Calculated properties

Cs2ZrBr5I (I4mm), (100)-plane biaxial strain: +1.6%, cell clamped out of plane
functional: r2SCAN+rVV10
computed smallest direct gap: 2.714 eV

CsMgZnBO3Br2 (R3)
functional: DFT-PBEsol
computed smallest direct gap: 4.205 eV

c-BN, -1% isotropic strain within the (111) plane
functional: GFN1-xTB (tight binding)
computed smallest direct gap: 9.734 eV
measured: BN (hexagonal (h-BN), P63/mmc): smallest direct gap = 6.4 eV (film, 300 K, photocurrent spectroscopy)

GaIn2P3 (Imm2)
functional: MS2
computed smallest direct gap: 1.356 eV